Simulation summary

formula	symmetry	case	method	remark	result	observed
alpha-Si3N4	P31c	+1% uniaxial strain along [1-100]	GFN1-xTB (tight binding)	doubtful	hole conductivity effective mass (directional harmonic mean) 2.374 mₑ	-
nickel silicide (NiSi₂)	Fm3̄m	under uniaxial strain of -2.4% in the [001] direction, other dimensions fixed	GFN1-xTB (tight binding)	-	lowest q = 0 optical phonon frequency ν_opt (minus sign if imaginary) 184.1 cm⁻¹	-
hexagonal-diamond Ge	P6₃/mmc	under biaxial strain of +2.4% in the (0001) plane	DFT-PBEsol	-	relative change in the (0001) interplanar spacing -0.712 %	-
SnSi₃O₈	C2	-	DFT-PBEsol	doubtful	hole conductivity effective mass (directional harmonic mean) 4.118 mₑ	-
HfTi2TaSi8	Pm	at 6 GPa	DFT-PBEsol	-	atomic volume 14 Å³/atom	-
hafnium zirconium niobium nitride (HfZr₃Nb₂N₆)	P3m1	under biaxial strain of +0.5% in the (0001) plane	DFT-PBEsol	-	lattice parameter along the a axis 3.195 Å; length of lattice vector c 15.40 Å; calculated density 8.808 g/cm³; avg. NN distance rNN 2.237 Å; smallest first-neighbour distance of hafnium 2.236 Å; first-shell Hf bond distance (max.) 2.237 Å	-
TiTa₃Co₈ intermetallic	P3m1	uniaxially strained by -0.75% along [0001]	DFT (LDA)	-	density of states within about 0.4 eV of the Fermi energy 1.376 states/eV per atom; ΔE vs. the undeformed cell 0.881 meV atom⁻¹; uniaxial stress (+ tensile, − compressive) -2.884 GPa	-
Co₃Fe intermetallic	Pm3̄m	-	BLYP	doubtful	mean Fermi velocity ⟨vF⟩ 3.147 10⁵ m/s	-
strontium yttrium silicide (SrY₂Si₂)	P4mm	uniaxially strained by -1% along [001]	DFT-PBE	-	lattice parameter along the a axis 5.200 Å; length of lattice vector c 6.785 Å; calculated density 2.911 g/cm³; avg. NN distance rNN 2.861 Å; smallest first-neighbour distance of silicon 2.773 Å; first-shell Si bond distance (max.) 3.020 Å	-
Ge2SeTe	Cm	+2% biaxial strain in the (010) plane	SevenNet-l3i5 (machine-learned potential)	-	ΔE vs. the undeformed cell 3.435 meV atom⁻¹; mean in-plane stress σ∥ (positive = tensile) 1.008 GPa	-
copper gallium tungsten oxide (CuGaW₂O₈)	P2	+2.25% shear, axes [001] and [010]	DFT-HSE06	-	theoretical energy band gap 1.4 eV	-
wurtzite ZnSe	P6₃mc	under biaxial strain of -1.5% in the (0001) plane	DFT-PBEsol	-	lattice parameter along the a axis 3.920 Å; length of lattice vector c 6.601 Å; calculated density 5.458 g/cm³; avg. NN distance rNN 2.422 Å; smallest first-neighbour distance of zinc 2.422 Å; first-shell Zn bond distance (max.) 2.439 Å	unstrained ZnSe (P63mc): a = 4.003, c = 6.54 Å (single crystal); unstrained ZnSe (wurtzite, P63mc): density = 5.26 g/cm³ (300 K)
Ru₂IrCuAl₄ intermetallic	Pmmm	-	DFT-PBE	-	atomic volume 14 Å³/atom	-
cubic AlN	F4̄3m	-	PBE0	-	theoretical energy band gap 5.3 eV	band gap = 5.4 eV (zincblende, 0 K)
YScN2	P4/mmm	+2% uniaxial strain along [110]	DFT-PBEsol	-	theoretical energy band gap 0.0 eV	-
cerium lead gallium oxide (CePbGa₂O₆)	R32	uniaxially strained by -0.75% along [0001]	DFT-PBE	-	ΔE vs. the undeformed cell 0.508 meV atom⁻¹; uniaxial stress (+ tensile, − compressive) -1.510 GPa	-